Calculated properties

We ran HSE12s on tetragonal SrSnP [P4/nmm] and found that its calculated band gap is 0.00 eV. Experiment gives it a band gap of 0 eV (a metal, no gap).